Computed values

half-Heusler ErNiSb in F-43m; r2SCAN meta-GGA; volume 20.6 Å³ per atom [experiment: volume = 20.55 Å³/atom (diffraction)]
Fe13Ir3 in P4/mmm; HSE06 hybrid DFT; calculated band gap 0.00 eV